Calculated properties

## Nb2Pt3 in C2/m, Ag substituting for Pt (next to 8 Nb and 4 Pt), 1 in 21
N12 results
remark: doubtful: it includes the strain energy of another functional's geometry
substitution energy E_sub: 1.78 eV

## NiAuZn6 in P4/mmm, neutral gold vacancy (V_Au), vs. pure elements, 32 atoms/cell
r²SCAN results
energy of formation: 0.83 eV

## CdHg4As2I4 in P21, neutral mercury vacancy (V_Hg) (site 4 of 4), vs. pure elements, 44 atoms/cell
GGA-PBEsol results
energy of formation: 2.34 eV

## Au2Cu8Ge(1 1 0) surface in C2/m, 9.6-Å-thick slab
GGA-PBEsol results
surface energy σ: 1.49 J m⁻²

## Pd3Cu7 in C2/m
MACE-MPA-0 (machine-learned potential) results
volume: 13.1 Å3/atom

## Ru2Al3 in I4/mmm, Pt substituting for Ru, 1 in 10
vdW-DF3-opt1 results
DOS within ~0.4 eV of EF: 0.244 states/eV per atom

## La2ScGe2(1 0 0) surface in P4/mbm, 14.9-Å-thick slab
LDA results
remark: doubtful: it includes the strain energy of another functional's geometry
surface energy σ: 1.42 J m⁻²

## Sr2Au3Ag(0 1 0) surface in Cm, 4.7-Å-thick slab
r2SCAN+SOC results
remark: doubtful
work function φ: 3.91 eV

## alpha-molybdenum trioxide in Pnma, molybdenum-site vanadium, 12.5% V-doped
HISS results
theoretical E_LUMO − E_HOMO: 0.663 eV

## Sr2Rh3AgSb4 in P-4m2, neutral rhodium-on-antimony antisite defect (Rh_Sb) (site 2 of 3), cell size N_atoms = 30
GGA-PBEsol results
DOS within ~0.4 eV of EF: 0.640 states/eV per atom

## In4Al3N7 in I-4m2, nitrogen-site carbon (C_N) (site 3 of 4), 14.3% C-doped
r²SCAN results
theoretical E_LUMO − E_HOMO: 0.000 eV

## Ti5Ni6Al in Immm
r2SCAN-L results
DOS within ~0.4 eV of EF: 1.093 states/eV per atom

## ZrGe4SiN8 in R3m
DD-r2SCANH results
theoretical largest Eg near the Fermi energy: 2.766 eV
theoretical E_LUMO − E_HOMO: 2.766 eV

## chalcopyrite silver aluminum sulfide in I-42d, aluminum-site lead (Pb_Al), site fraction 1/8
GGA-PBEsol results
remark: doubtful: the moment doesn't fit the electron count, so bands are partly filled on this k-mesh
total spin moment ms of the cell: 0.725 μB
maximum site-projected spin moment: 0.083 μB

## A15 V3Ge in Pm-3n
GGA-PBEsol results
volume: 13.1 Å3/atom
measured: volume 13.65 Å³/atom (diffraction)

## Mg2CdS2Se in Cmc21, (100) surface, 6.2 Å film
GW (G₀W₀@PBEsol) results
theoretical direct band gap: 4.583 eV

## Ti2NiAl in P4/mmm
PBEsol+DMFT results
largest screened d-shell local moment in the paramagnetic phase: 0.240 μB
maximum equal-time d-shell moment: 1.668 μB

## Sb3AsS6 in Pmc21, sheet, 2L
HSE06+D3(BJ) results
remark: doubtful
IP: 6.05 eV

## ZrV2Ga4 in I4/mmm, zirconium-site hafnium (Hf_Zr), site fraction 1/4
r2SCAN+SOC results
DOS within ~0.4 eV of EF: 0.435 states/eV per atom

## åkermanite-type Ba2CoGe2O7, neutral oxygen vacancy (V_O) (next to 1 Co and 1 Ge), cell size N_atoms = 24
GGA-PBEsol results
remark: doubtful
theoretical largest Eg near the Fermi energy: 0.327 eV

## Mg3Gd in Fm-3m, neutral Gd vacancy, 32-atom cell, Mg-rich
MACE-MPA-0 (machine-learned potential) results
remark: not the ground state
energy of formation: 0.25 eV

## Ag2HPS4 in P1
optB88-vdW results
remark: doubtful: it includes the strain energy of another functional's geometry
E_f: -0.25 eV/atom

## Pt2GeBi in Pbcm, (100) surface, 7.8 Å film
rev-vdW-DF2 results
remark: doubtful: it includes the strain energy of another functional's geometry
surface energy σ: 0.60 J m⁻²

## Ba2Ni2As2N in P-1
HSE results
theoretical bandgap energy: 0.00 eV

## Cu2MoCl6 in R-3
PET-OMat-S (machine-learned potential) results
remark: doubtful: it includes the strain energy of another functional's geometry
E_f: -0.84 eV/atom

## Sn5Ge3Si4 in P1, neutral silicon vacancy (V_Si) (next to 2 Si and 2 Sn), vs. pure elements, 24 atoms/cell
LDA results
remark: doubtful
energy of formation: 1.50 eV

## NaAlSe2 in I-42d, (110) surface, 4.7 Å film
G0W0+BSE results
electron–hole binding energy of the lowest direct excitonic state: 1.584 eV
energy of the first bright exciton: 4.344 eV

## In3BN4 in P-43m, boron-site germanium (Ge_B), site fraction 1/8
r2SCAN+SOC results
substitution energy E_sub: 0.10 eV

## tin sesquisulfide, neutral sulfur vacancy (V_S) (4-fold site) in a sheet, cell size N_atoms = 30
TASK results
electron affinity (EA): 4.33 eV

## ZrV2B2(1 0 0) surface in I4/mmm, 10.2-Å-thick slab
GGA-PBEsol results
work function φ: 4.22 eV

## Y2CoZn(1 1 0) surface in Fm-3m, 4.8-Å-thick slab
r²SCAN results
DOS within ~0.2 eV of EF: 0.911 states/eV per atom

## HfNb2TiO8 in Cmm2, (010) surface, 10.1 Å film
HSE results
remark: doubtful: the cells may differ in a second way, such as a distortion that only some of them made, so their differences needn't come from the stated change
net magnetic moment μ: 0.00 μB per atom